Calculated properties

MgIn2HfO6 (space group R3) / LDA / mean electronic relative permittivity 4.399 / long-wavelength refractive index (mean over directions) 2.097 / birefringence (extraordinary less ordinary index) -0.064
ordered Sr0.5Ca0.5Mn2P2 (space group Cmmm) / PBEsol / density of states within about 0.4 eV of the Fermi level 0.753 states/eV per atom / spin polarisation near the Fermi level -34.44 % / highest zone-centre vibration of the computed cell 402.4 cm⁻¹ / largest spin moment on one atom 1.207 μB / energy of mixing from CaMn2P2 and SrMn2P2 in the I4/mmm structure 19.38 meV/atom
AlBP2 (space group P-4m2), -1% uniaxial deformation along [110] / r2SCAN0 / calculated band gap 2.08 eV
pyrochlore Lu2Ti2O7, under 3 GPa pressure / PBEsol / lowest optical phonon at the zone centre (negative if imaginary) 10.14 cm⁻¹ / mean electronic relative permittivity 6.091 / long-wavelength refractive index (mean over directions) 2.468 / birefringence (extraordinary less ordinary index) 0.000
Mo4S7Te (space group R3m) / optB88-vdW / density of states within about 0.4 eV of the Fermi level 0.595 states/eV per atom
ZrCo2P2 (space group P-3m1), under 4.5 GPa pressure / PBEsol+DMFT / largest lasting moment of a d shell in the paramagnet 0.141 μB / largest instantaneous moment of a d shell 1.374 μB / mass enhancement of the quasiparticles 1.221
BaCuAs (space group P-6m2) / PET-OMat-S (machine-learned potential) / formation energy -0.74 eV per atom
CaFe2Si2 (space group I4/mmm), -2% uniaxial deformation along [100] / r2SCAN / calculated band gap 0.00 eV
Mn4Co4BiSb3 (space group P-43m) / r2SCAN (remark: doubtful) / magnetic moment 1.04 μB per atom
ordered YTe0.5Se0.5 (space group R3m), -1.5% uniaxial deformation along [11-20] / HSE12s / volume 26.1 Å³ per atom
NbZn (space group P21/m) / PET-MAD-S 1.6 (machine-learned potential) / formation energy -0.10 eV per atom
cristobalite-type PNO (space group I2_12_12_1) / vdW-DF2 / volume 12.9 Å³ per atom
SrGaSi (space group I41md) / PBEsol / density of states within about 0.2 eV of the Fermi level 0.417 states/eV per atom / shear modulus (Hill average) 42.72 GPa / Young's modulus (Hill average) 102.3 GPa / elastic constant C11 90.53 GPa / elastic constant C12 36.11 GPa / elastic constant C13 28.61 GPa
KNaZn2P2 (space group P4mm) / PBEsol / lowest optical phonon at the zone centre (negative if imaginary) 99.66 cm⁻¹
Zr3Pt (space group Pm-3n) / PBEsol (remark: doubtful: the average over energy may be far from the value at the Fermi level itself, and can even change the other way) / density of states within about 0.2 eV of the Fermi level 1.127 states/eV per atom
LaScGe2O7 (space group C2) / HSE06+BSE / refractive index at 589 nm with excitons 1.964
HgIn2Se4 (space group P-42m) / HSE06 / calculated band gap 1.46 eV; vs observed: HgIn2Se4 (I-4): band gap 1.45 eV
ordered Ta0.5Nb0.5 (space group Cmme) / PET-OMat-S (machine-learned potential) (remark: without LO-TO splitting) / highest zone-center phonon 156 cm⁻¹
ordered In0.8Al0.2P0.2As0.8 (space group R3m) / PET-OMat-S (machine-learned potential) / volume 27.7 Å³ per atom
TiSi2C3 (space group P6_3mc) / r2SCAN (remark: without LO-TO splitting) / highest zone-center phonon 874 cm⁻¹
Ga2NP (space group R3m), -2% uniaxial deformation along [1-100] / optB88-vdW / density of states within about 0.2 eV of the Fermi level 0.075 states/eV per atom
21R-SiC / PBEsol / volume 10.3 Å³ per atom; vs observed: SiC (P3m1): volume 10.34 Å³/atom (diffraction)
SOBr2 (space group P2_1/m) / PBEsol+D3(BJ) / formation energy -0.70 eV per atom
In2Al2NP3 (space group Amm2), -4.5% biaxial strain in the (001) plane, other dimensions held / r2SCAN (remark: without LO-TO splitting) / highest zone-center phonon 658 cm⁻¹
MoCoRh5In (space group Pmmm) / PBEsol / volume 13.9 Å³ per atom
ScPdCu (space group Cmcm) / BLYP / calculated band gap 0.00 eV
ordered GeSe0.5S0.5 (space group Pmc2_1) / r2SCAN-L (remark: doubtful: it includes the strain energy of another functional's geometry) / formation energy -0.26 eV per atom
NaGaO2 (space group I-42d), -3% (100) biaxial strain, out-of-plane dimension fixed / r2SCAN / static dielectric constant 6.5
AlB2-type CaSi2 / PBEsol / volume 19.8 Å³ per atom; vs observed: CaSi2 (P-3m1): volume 22.25 Å³/atom (diffraction)
InGaPBi (space group P3m1) / r2SCAN / density 6.153 g/cm³ / mean distance to the nearest neighbour 2.515 Å / lattice constant a 4.311 Å / lattice constant c 7.118 Å / mean distance from the Bi site to its 4 nearest neighbours 2.747 Å
LiSrAs (space group P-6m2) / SCAN / volume 24.1 Å³ per atom; vs observed: LiSrAs (Pnma): volume 23.13 Å³/atom (295 K, diffraction)
LaScAg2F8 (space group I4/mmm) / r2SCAN / mean electronic relative permittivity 2.743 / long-wavelength refractive index (mean over directions) 1.656 / birefringence (extraordinary less ordinary index) -0.006